Formula, Symmetry, Functional, Volume [A^3/atom], observed
CsCd4As3, "P4/mmm, no. 123", PBEsol, 26.7, "volume = 27.29 Å³/atom (200 K, diffraction)"